Calculated properties

We ran PBEsol on the (001) surface of β-BiFeO3 in Pnma (8.1 Å film) (remark: not the ground state) and found that its surface energy σ is 0.76 J/m². As measured, bulk MnO2 (P42/mnm) has a band gap of 0.26 eV (powder). We ran r2SCAN on the (001) γ-MnO2 surface in C2/m, #12 (19.6 Å film) (remark: not the ground state) and found that its computed energy gap is 0.32 eV. When the (010) MoNb11 surface in Cmmm, #65 (6.9 Å film) is calculated with r2SCAN, the density of states within about 0.2 eV of the Fermi energy is 1.263 states/eV per atom. When a neutral Mo vacancy (V(Mo)) (site 2 of 2) in Mo2PtRh in Pmm2, #25 (32-atom cell, from the pure elements) is calculated with PET-OMAD-S (machine-learned potential), the formation energy is 2.42 eV.